Simulation summary

Q: What does PW91 give for CdMnTe2 [Pmmm]?
A: The volume is 27.0 Å³/atom.

Task: estimate the AM05 result for D022 Al3Nb.
Answer: volume 15.6 Å³/atom

Task: estimate the MACE-MPA-0 (machine-learned potential) result for tetragonal AlYN2 [P4/mmm, No. 123].
Answer: volume 12.3 Å³/atom

Q: What does GGA-PBE give for orthorhombic GeTi2O6 [C222, No. 21]?
A: The volume is 19.4 Å³/atom.

Task: estimate the GGA-PBEsol result for KFe2As2 [I4/mmm] (-1% uniaxial strain along [100]).
Answer: volume 18.8 Å³/atom

Q: What does MACE-MPA-0 (machine-learned potential) give for rock salt GeS [Fm-3m, No. 225] (2 GPa)?
A: The volume is 19.8 Å³/atom.
When GeS (Pnma) at ambient pressure is measured, the volume is 20.54 Å³/atom (diffraction).

Q: What does PET-OMat-S (machine-learned potential) give for omega-Zr?
A: The volume is 23.2 Å³/atom.
Measurements on Zr (Im-3m) find a volume of 23.72 Å³/atom (diffraction).

Q: What does SevenNet-l3i5 (machine-learned potential) give for thortveitite-type Sc2Si2O7 ((001) plane strained biaxially by -3%)?
A: The volume is 11.5 Å³/atom.
Measurements on unstrained Sc2Si2O7 (C2/m) find a volume of 11.47 Å³/atom (diffraction).